Simulation summary

Q: What does PET-OMAD-S (machine-learned potential) give for Al8P7As (space group R3m)?
A: The elastic constant C44 is 36.93 GPa, the νH is 0.279, the empirical-model Hv is 6.320 GPa, the vL (polycrystal) is 7.335 km/s, the transverse elastic wave velocity in the polycrystal is 4.060 km/s and the Debye characteristic temperature from elastic data is 490.1 K.

Q: What does DFT (LDA) give for AuRh3 (space group P-6m2) (on the lattice of IrRh3)?
A: The electronic DOS in a window of about ±0.2 eV centered on the Fermi energy is 1.540 states/eV per atom and the average electron speed at the Fermi level is 3.094 10⁵ m/s.

Task: estimate the WC result for OsSc2Ca3 (space group P4/mmm).
Answer: electronic DOS in a window of about ±0.2 eV centered on the Fermi energy 0.883 states/eV per atom

Task: estimate the vdW-DF3-opt1 result for AlKTe2 (space group C2).
Answer: atomic volume 40.4 Å3/atom

Q: What does G0W0+BSE give for tetragonal TiPbO3?
A: The binding energy of the lowest Q = 0 exciton is 0.339 eV and the index of refraction at 589 nm (excitons included) is 2.424.
As measured, it has a refractive index of 2.668 (ceramic, at 633 nm, 300 K, ellipsometry).

Q: What does MACE-MPA-0 (machine-learned potential) give for HgSnSrO2Br2 (space group Cm)?
A: The incompressibility is 31 GPa.

Task: estimate the DFT-r2SCAN result for NiLaO3 (space group Imma) (+1.5% shear strain between [010] and [001]).
Answer: average distance from each atom to its closest neighbor 2.025 Å, shortest Ni–neighbor distance in the first coordination shell 1.913 Å and maximum distance from Ni to its first-shell neighbors 1.927 Å

Q: What does ωB97X give for K2NiF4-type Ca2SiO4 (+3% biaxial strain in the (100) plane, other dimensions held)?
A: The calculated minimum direct band gap is 11.88 eV.

Task: estimate the PBEsol+SOC result for PtMn2Mo (space group P4/mmm) (remark: doubtful).
Answer: magnetic moment 0.47 Bohr magnetons per atom

Q: What does PET-OMat-S (machine-learned potential) give for ScCoIr2B2 (space group Cccm) (+2% biaxial strain in the (010) plane, other dimensions held)?
A: The lowest zone-center optical phonon frequency (negative if imaginary) is 45.33 cm-1.

Task: estimate the PET-OMat-S (machine-learned potential) result for B2PSb (space group R3m) (+4.5% biaxial strain in the (11-20) plane).
Answer: atomic volume 16.1 Å3/atom

Task: estimate the DFT-HSE06 result for NbRb2CsSe3Te (space group Cm).
Answer: lowest zone-center optical phonon frequency (negative if imaginary) 27.45 cm-1

Q: What does mBEEF give for Mn4TiNb (space group F-43m) (on the lattice of HfTiMn4) (remark: doubtful)?
A: The magnetic moment is 0.89 Bohr magnetons per atom.

Q: What does vdW-DF-cx give for Sb2Te2Se (space group Immm)?
A: The atomic volume is 30.6 Å3/atom.
Experimentally, Sb2Te2Se (R-3m) has a volume of 30.32 Å³/atom (302 K, diffraction).

Q: What does SevenNet-l3i5 (machine-learned potential) give for Sn2Ir2Ba (space group I4/mmm)?
A: The atomic volume is 25.0 Å3/atom.

Q: What does HSE06+D3(BJ) give for V8Te3Se (space group I4mm)?
A: The formation energy per atom is -0.30 eV atom⁻¹.